Relaxed structures from a DFT study of interstitial B in Bi2Te3 (R-3m)

They can include metastable forms and reference structures, such as a clean host or a free molecule. Learned potentials proposed many of the starting structures, and made any amorphous part.

A periodic cell (BBi20Te30, atomic moments summing to 0.7 μB), relaxed in r2SCAN+rVV10 with forces of up to 0.19 eV/Å left:
51
Lattice="-10.9873 3.8061 0 -2.1975 6.3435 -10.4599 -2.1975 -8.8809 -10.4599" pbc="T T T"
Bi -13.179 0.002 -18.92
Bi -8.781 -0.009 -18.901
Te -11.013 -1.323 -17.155
Te -6.581 -1.284 -17.16
Te -13.213 2.513 -17.172
Te -10.984 1.298 -14.359
Te -13.182 -2.509 -14.319
Te -8.785 -2.487 -14.324
Te -4.371 -2.472 -14.339
Te -6.612 1.292 -14.316
Te -13.176 5.161 -14.307
Bi -10.984 -3.799 -12.576
Bi -6.594 -3.754 -12.588
Bi -13.179 0.026 -12.604
Bi -8.823 -0.006 -12.551
Bi -4.371 0.035 -12.557
Bi -6.729 3.708 -12.55
Bi -10.992 3.803 -12.623
Bi -13.027 7.621 -12.433
Te -11.014 -1.318 -10.562
Te -8.78 -5.087 -10.534
Te -4.405 -5.055 -10.51
Te -13.186 -5.03 -10.488
Te -6.603 -1.235 -10.509
Te -13.194 2.524 -10.537
Te -8.825 2.502 -10.469
Te -4.431 2.563 -10.525
Te -10.934 6.318 -10.5
Te -6.625 6.346 -10.447
Bi -8.794 -2.566 -8.47
Bi -4.409 -2.579 -8.491
Bi -11.034 1.13 -8.46
Bi -2.214 1.28 -8.534
Bi -2.192 -6.318 -8.38
Bi -6.602 1.27 -8.428
Bi -8.691 5.085 -8.394
Bi -4.37 5.072 -8.44
Te -6.625 -3.836 -6.706
Te -8.824 -0.06 -6.72
Te -6.576 3.775 -6.671
Te -2.201 3.757 -6.726
Te -4.155 -0.172 -6.608
Te -11.286 3.615 -6.614
Te -2.259 -3.534 -6.521
B -2.221 -1.297 -5.849
Te -6.594 -1.236 -3.907
Te -8.733 2.543 -3.885
Te -4.343 2.602 -3.85
Te -2.17 -1.229 -3.601
Bi -6.555 1.291 -2.147
Bi -2.171 1.439 -1.969
